DFT results

[GGA-PBEsol] LaYNb2O8 [C2, #5], point defect Re_Nb (site 2 of 2), 1/4 substitution: lattice constant a = 7.035 Å, lattice parameter b = 11.15 Å, unit-cell edge length c = 5.080 Å, mean distance between the dopant and its 4 nearest neighbours = 1.890 Å, change in average atomic volume = -0.629 %
[GGA-PBEsol] CrCdSTe [P3m1], (11-20) surface, 5.7 Å film (remark: doubtful): mean density of states in a window of roughly ±0.2 eV centred on EF = 0.179 states/eV per atom, DOS spin polarization near EF = 94.95 %
[GGA-PBE] NbW2 [I4/mmm, #139], point defect V_Nb^{0}, 27-atom simulation cell, -1.6% equibiaxial strain parallel to (001): mean density of states in a window of roughly ±0.4 eV centred on EF = 0.643 states/eV per atom
[r²SCAN] CrB-type vanadium monoboride (001) surface [Cmcm, #63], d_slab = 5.9 Å: work function = 3.99 eV
[GGA-PBEsol] SrBiSbO6 [P312, #149]: bulk elastic modulus = 87 GPa
[PBE+D3(BJ)] MoSSe [P3m1, #156], 2D form, 2 layers thick: calculated energy gap = 1.21 eV; vs experiment: MoSSe (P3m1): optical gap = 1.78 eV (film, 1 layer, 0 K, photoluminescence of the neutral exciton)
[DFT-LDA] FeB-type TiSi [Pnma], (001) surface, 7.4 Å film: mean density of states in a window of roughly ±0.2 eV centred on EF = 1.036 states/eV per atom
[GGA-PBE] LiBC5 (010) surface [Amm2, #38], d_slab = 7.6 Å: specific surface energy = 3.14 J m⁻²
[PBE0@PBE] high-temperature barium metagermanate (001) surface, d_slab = 6.4 Å (remark: doubtful: the k-mesh, or the interpolation on it, may be too coarse): electron affinity = 0.97 eV
[GGA-PBEsol] IrNi2Cu (110) surface [Pmmm, #47], d_slab = 4.2 Å: mean density of states in a window of roughly ±0.2 eV centred on EF = 1.853 states/eV per atom
[r²SCAN] ZrSi2 [C2/c], Hf substituting for Zr, 1 in 10: mean density of states in a window of roughly ±0.4 eV centred on EF = 0.227 states/eV per atom
[PET-OMAD-S (machine-learned potential)] NaAlGe [P4/nmm]: V/N = 21.1 Å^3/atom; vs experiment: volume = 21.46 Å³/atom (diffraction)